hexagonal VS [P-6m2, hexagonal] was studied in MACE-MPA-0 (machine-learned potential), where its volume equals 13.0 Å³/atom. When VS (P63/mmc) is measured, the volume is 14.21 Å³/atom (diffraction).